Computed values

| compound | space group | functional | remark | maximum zone-center phonon frequency (no LO-TO splitting) [cm^-1] | experiment |
|---|---|---|---|---|---|
| KYSnS4 | P-1 | HSEsol | without LO-TO splitting | 321 | - |
| MgWO4 | C2/m | r²SCAN+U | without LO-TO splitting | 971 | MgWO4 (wolframite, P2/c): highest zone-centre phonon = 916.8 cm⁻¹ (single crystal, Raman scattering) |
| HgS₄SiSr | No. 34 | r²SCAN+rVV10 | without LO-TO splitting | 568 | - |
| F₅LiMnNa₂ | No. 46 | r²SCAN+U | without LO-TO splitting | 520 | - |
| AsNdSe | No. 38 | r²SCAN+rVV10 | without LO-TO splitting | 220 | - |
| CsNbO₁₃Ti₃Zr₂ | No. 2 | r²SCANh | without LO-TO splitting | 967 | - |
| As₃Rb₂ | No. 69 | r²SCAN+rVV10 | without LO-TO splitting | 287 | - |
| tapiolite-(Mn) (manganese(II) tantalate) | - | PBEsol+U | without LO-TO splitting | 869 | - |
| C₂Mg₅N₁₀Sn₃ | No. 166 | DFT-r2SCAN | without LO-TO splitting | 2304 | - |
| As₄Cl₆Cs₃F₇O | No. 1 | DFT-HSE06 | without LO-TO splitting | 799 | - |
| chromium orthovanadate | No. 31 | r²SCAN+U | without LO-TO splitting | 807 | CrVO4 (Cmcm): highest zone-centre phonon = 930 cm⁻¹ (powder, Raman spectroscopy) |
| Cr₄GeO₁₈Ti₅ | No. 1 | r²SCAN+U | without LO-TO splitting | 798 | - |